First-principles data

Q: What does r²SCAN give for Cs3Mg2H7 (I4/mmm)?
A: The calculated density is 3.55 g/cm³, the energy above the lowest-energy combination of other phases is 35 meV/atom and the cohesive energy is 2.13 eV per atom.

Q: What does r²SCAN give for the (111) surface plane of MgZr2Ag (P4/mmm)?
A: The work function is 4.07 eV.

Task: estimate the r2SCAN+rVV10 result for zinc-blende BeS (F-43m).
Answer: cell volume per atom 14.3 Å^3/atom

Task: estimate the r2SCAN+U result for Na3Ni2SbO6 (C2/m).
Answer: maximum local magnetic moment 1.70 μ_B, saturation magnetization 0.00 T and magnetic energy difference ΔE = E_other − EFM (lowest-energy other order) -2 meV per magnetic atom

Task: estimate the r²SCAN result for the (103) surface plane of TiV2C2 (Immm).
Answer: E_surf 2.28 J m⁻²

Task: estimate the r²SCAN result for the (001) surface plane of Na4FeAl3O8 (P1).
Answer: E_surf 1.37 J m⁻²

Task: estimate the derived from DFT (r2SCAN) result for Cd2Ge2As3P (C2).
Answer: band gap of the r2SCAN starting point for G0W0 0.37 eV

Q: What does r²SCAN give for ZnRuO4 (P2/c)?
A: The calculated density is 6.01 g/cm³, the energy above the lowest-energy combination of other phases is 45 meV/atom and the cohesive energy is 4.31 eV per atom.

Q: What does r2SCAN+U give for HgCr2O4 (Fd-3m)?
A: The shear elastic modulus is 52 GPa and the Young's modulus of elasticity is 141 GPa.

Q: What does r²SCAN give for Cu2InAlS4 (I-4)?
A: The cell volume per atom is 19.7 Å^3/atom.

Q: What does r2SCAN+rVV10 give for the (001) surface plane of GeI3 (Pnma)?
A: The E_surf is 0.13 J m⁻².

Task: estimate the r2SCAN+U result for Gd2Cu(SO4)2(TeO3)2 (P-1).
Answer: average linear thermal expansion coefficient at 300 K from r2SCAN+U in the full quasi-harmonic approximation 15.0 ppm/K and percentage of the positive CTE contribution offset by negative-Grüneisen modes at 300 K (r2SCAN+U) 0.00 %

Task: estimate the r²SCAN result for the (331) surface plane of Ga4SbAs3 (P-43m).
Answer: E_surf 0.79 J m⁻²

Q: What does r²SCAN give for the (20-25) surface plane of Hf6Zn7 (R-3m)?
A: The E_surf is 1.88 J m⁻².

Task: estimate the HSE result for Ba6Y2Ga4O15 (P2/c).
Answer: calculated lowest direct bandgap 5.33 eV

Q: What does the RPA on formation and cohesion (on r2SCAN's orbitals) give for NaSb (P21/c)?
A: The energy of formation from the elements within the RPA is -0.44 eV per atom and the E_coh (RPA) is 2.31 eV per atom.
As measured, it has a formation enthalpy of -66.2 kJ/mol (at 298 K).